NOsW2 (P6_3/mmc), (20-21) face by DFT (r2SCAN) → surface energy 3.15 J/m²
Pd5Pt12Sr7 (P-43m) by DFT (r2SCAN) → volume 19.5 Å³ per atom
BaHMo3OS3 (P2_1/m) by DFT (r2SCAN) → net magnetic moment 0.00 μB per atom
Zr3W2Si3C (P63/mcm) by DFT (r2SCAN) → computed band gap 0.00 eV
N2Si2Zn (Pbca) by DFT (r2SCAN) → density 3.19 g/cm³, energy above competing phases 333 meV/atom, cohesive energy 4.64 eV/atom
Ba16OTe15 (Im-3m) by hybrid DFT (HSE06) → computed band gap 2.24 eV
Fe4InMn2ScSn5 (Amm2) by DFT (r2SCAN) → formation energy -0.12 eV per atom
BaCuSi (Pnma) by DFT (r2SCAN) → net magnetic moment 0.00 μB per atom
Al16Hf16MgNi31 (I-43m) by DFT (r2SCAN) → formation energy -0.61 eV per atom
Al6Au5O12 (P2/m), (13-1) face by DFT (r2SCAN) → work function 5.56 eV
O6Pt2Sn (P-31m) by r²SCAN+rVV10 → net magnetic moment 0.00 μB per atom
Ti6SiS14 (R-3) by HSE06+D3 → density 3.07 g/cm³, energy above competing phases 72 meV/atom
breithauptite (nickel monoantimonide) by DFT-PBEsol → bulk modulus 130 GPa
As3Pt10Te17 (P-1), NSP calculation by DFT (r2SCAN) → volume 24.9 Å³ per atom
CsNbTe3 (C222_1) by r²SCAN+rVV10 → density 5.70 g/cm³, cohesive energy 3.81 eV/atom, states at Fermi level 0.24 per eV per atom
AsNiTa (Pnma), (100) face, NSP calculation by DFT (r2SCAN) → surface energy 1.58 J/m²
full-Heusler MnNi2Sb by DFT (r2SCAN) → bulk modulus 149 GPa
AlPt (P6_3/mmc) by DFT (r2SCAN) → formation energy -0.96 eV per atom [experimental value: AlPt (P213): formation enthalpy = -47.95 kcal/mol (298 K)]
O5PaV (Pbcm) by DFT (r2SCAN) → net magnetic moment 0.00 μB per atom
AsCoHf (F-43m), (100) face, NSP calculation by DFT (r2SCAN) → surface energy 2.24 J/m²
B6Hf3TaTl2 (P3m1), (0001) face by DFT (r2SCAN) → surface energy 0.46 J/m²
BaH12Ir2Nd2Te (P2_1/m), Ca-on-Nd substitution (Ca_Nd) by r²SCAN, against HSE06's band edges (remark: 4f levels left out) → defect's donor level, below the conduction-band bottom 1.91 eV, defect's deepest level, from the nearer band edge 0.36 eV, dopant acceptor level above the valence-band top 0.36 eV
eta-MgZn2 (P6_3/mmc) by DFT (r2SCAN) → shear modulus 42 GPa, Young's modulus 107 GPa [experimental value: shear modulus = 32.6 GPa (single crystal, Hill average of measured single-crystal elastic constants), Young's modulus = 68.65 GPa (hexagonal Laves, polycrystal)]
In7P8Tl (P-42m), (110) face by the study of adsorption in HSE06+D4 (starting from r²SCAN+rVV10's structures) (remark: on one of two sides that nearly tie) → adsorption energy of O by HSE06+D4 0.88 eV, adsorption energy of O less that of S by HSE06+D4 1.24 eV